Simulation summary

Eu4Sb2O in No. 139 by HSE06 -> volume 29.7 Å^3/atom
ordered Si0.5Ge0.5 in No. 58 by GFN1-xTB (tight binding) -> volume 23.2 Å^3/atom
Ta2ZrCN2 in No. 156 by r²SCAN -> volume 11.3 Å^3/atom
Ti4Mo in No. 87 by r²SCAN -> volume 16.8 Å^3/atom
Ca2CdO3 in No. 71 by SevenNet-l3i5 (machine-learned potential) -> volume 14.8 Å^3/atom
CsLuS2O8 in No. 164 by r2SCAN+D3(BJ)-ATM -> volume 17.8 Å^3/atom
SnO2 in No. 12 by rigid-ion Morse (force field) -> volume 13.7 Å^3/atom; vs lab value: SnO2 (P42/mnm): volume = 11.92 Å³/atom (diffraction)
GeSc2Te4 in No. 160 by r2SCAN+rVV10 -> volume 29.6 Å^3/atom
In2Ga2P3Sb in No. 160 by PET-OMAD-S (machine-learned potential) -> volume 24.8 Å^3/atom
Al4CN2O in No. 121 by r²SCAN -> volume 10.8 Å^3/atom
BaLaZnIn3 in P3m1 by r2SCAN+SOC -> volume 30.0 Å^3/atom
SrZn2SnSi in No. 107 by PET-OMat-S (machine-learned potential) -> volume 22.5 Å^3/atom
chalcopyrite-type ZnGeP2 by GAM -> volume 20.5 Å^3/atom; vs lab value: volume = 20.05 Å³/atom (diffraction)
Al2NP in P-4m2 by PBEsol -> volume 14.7 Å^3/atom
Nb2CrMn in Fm-3m, -2% uniaxial strain along [001] by LDA -> volume 13.6 Å^3/atom
Nb3Ru in No. 123 by r²SCAN -> volume 16.7 Å^3/atom
GaAl2BAs4 in Amm2 by LDA -> volume 19.9 Å^3/atom
CsCuSe in No. 63, +1.2% uniaxial strain along [100] by HSE06 -> volume 38.1 Å^3/atom
InOCl in No. 59 by r2SCAN+D3(BJ) -> volume 19.5 Å^3/atom
ordered Ta2.5Nb0.5Ru in No. 139 by PBEsol -> volume 16.5 Å^3/atom
Cu3SbS4 in P-43m by HSE06 -> volume 19.7 Å^3/atom; vs lab value: Cu3SbS4 (I-42m): volume = 19.49 Å³/atom (diffraction)
Sr2RuRhFe2Si4 in C222 by HSE06 -> volume 17.6 Å^3/atom
Ag3Ge in No. 221 by r2SCAN+D3(BJ)+SOC -> volume 16.9 Å^3/atom
Cd2Hg2SeS2Te in No. 6 by Stillinger-Weber (force field) -> volume 27.7 Å^3/atom